{"compound": "Ba2Bi2O5", "space_group": "P21/m", "method": "HSE06 hybrid DFT", "cell volume per atom [Å3/atom]": 21.8}
{"compound": "rhombohedral silver bismuth selenide", "system": "NSP calculation", "method": "r²SCAN+rVV10", "cell volume per atom [Å3/atom]": 24.4, "lab value": "AgBiSe2 (R-3m): volume = 24.77 Å³/atom (diffraction)"}
{"compound": "AgRu(SO4)2", "space_group": "C2/m", "method": "r2SCAN meta-GGA", "cell volume per atom [Å3/atom]": 12.7}
{"compound": "MgHgZn2Se4", "space_group": "I-4", "method": "r2SCAN meta-GGA", "cell volume per atom [Å3/atom]": 25.1}